First-principles data

Al1 C1 Si1 Zr1 (P4/mmm)
functional: DFT-PBE
remark: doubtful: it includes the strain energy of another functional's geometry
enthalpy of formation: 0.23 eV per atom

As1 In2 P1 (I-42d)
functional: PET-OMAD-S (machine-learned potential)
enthalpy of formation: -0.20 eV per atom

Ta3Sn (Pm-3n)
functional: PET-OMAD-S (machine-learned potential)
enthalpy of formation: -0.09 eV per atom

Ba1 Mg2 Sb2 (P-3m1)
functional: DFT (LDA)
enthalpy of formation: -0.84 eV per atom

CaAl2C2 (P-3m1)
functional: DFT-r2SCAN
enthalpy of formation: -0.41 eV per atom

C4 Hf1 Ti3 (Pm-3m)
functional: DFT-r2SCAN
remark: doubtful: it includes the strain energy of another functional's geometry
enthalpy of formation: -1.01 eV per atom

Ba1 Zn1 (Pm-3m)
functional: PET-OMat-S (machine-learned potential)
enthalpy of formation: -0.18 eV per atom

N4 Nb2 Ru1 Zr1 (P-6m2)
functional: PET-OMAD-S (machine-learned potential)
enthalpy of formation: -0.88 eV per atom

Cu1 Ga1 (P3m1)
functional: DFT (LDA)
enthalpy of formation: 0.05 eV per atom

S1 Se1 Zn2 (P-6m2)
functional: revPBE
enthalpy of formation: -0.54 eV per atom

Ge1 Li1 Sc1 (P6_3mc)
functional: DFT-PBE
remark: doubtful: it includes the strain energy of another functional's geometry
enthalpy of formation: -0.65 eV per atom

Al1 Cu1 Ti2 (I4/mmm)
functional: DFT (LDA)
remark: doubtful: it includes the strain energy of another functional's geometry
enthalpy of formation: -0.27 eV per atom

Nb1 W3 (Pm-3m)
functional: DFT-PBE
enthalpy of formation: 0.49 eV per atom

ZrTi2N3 (I4/mmm)
functional: optB88-vdW
enthalpy of formation: -1.91 eV per atom

TiSiC2 (R3m)
functional: DFT-r2SCAN
enthalpy of formation: -0.23 eV per atom

Al3 P1 Sb2 (I-4m2)
functional: DFT-PBEsol
enthalpy of formation: -0.21 eV per atom

Pt2In3 (P-3m1)
functional: WC
enthalpy of formation: -0.50 eV per atom

Hf1 N4 Zr3 (Cmmm)
functional: DFT-PBEsol
enthalpy of formation: -1.92 eV per atom

half-Heusler MgAuSn (F-43m)
functional: DFT-PBEsol
enthalpy of formation: -0.48 eV per atom

Ga1 N2 Sc1 (P3m1)
functional: rev-vdW-DF2
enthalpy of formation: -1.13 eV per atom

HfNbC2 (P4/mmm)
functional: DFT-PBEsol
enthalpy of formation: -0.82 eV per atom

MgNiAs (F-43m)
functional: DFT (LDA)
enthalpy of formation: -0.46 eV per atom

Ag2 Na1 Sb1 (Fm-3m)
functional: DFT-PBEsol
enthalpy of formation: -0.10 eV per atom

In2 Pt1 (Fm-3m)
functional: DFT-r2SCAN
enthalpy of formation: -0.61 eV per atom

InAlN2 (R3m)
functional: DFT-PBE
remark: doubtful: it includes the strain energy of another functional's geometry
enthalpy of formation: -0.49 eV per atom

F6 Pd1 Rb2 (Fm-3m)
functional: DFT (LDA)
enthalpy of formation: -2.44 eV per atom

Ga1 In1 N2 (I-42d)
functional: DFT-r2SCAN
remark: doubtful: it includes the strain energy of another functional's geometry
enthalpy of formation: -0.32 eV per atom

MgZnAl4O8 (F-43m)
functional: DFT-PBE
remark: doubtful: it includes the strain energy of another functional's geometry
enthalpy of formation: -2.75 eV per atom

N4 Nb3 Zr1 (P-6m2)
functional: DFT-r2SCAN
enthalpy of formation: -1.44 eV per atom

silver indium telluride (I-42d)
functional: DFT-PBE
enthalpy of formation: -0.25 eV per atom
observed: formation enthalpy -115.1 kJ/mol, or -0.2982 eV/atom (powder, 298 K, solid-state EMF at 420-489 K)

Au2CuIn (P-6m2)
functional: DFT-r2SCAN
enthalpy of formation: 0.03 eV per atom

NbCo2Al (P4/mmm)
functional: DFT-r2SCAN
enthalpy of formation: -0.27 eV per atom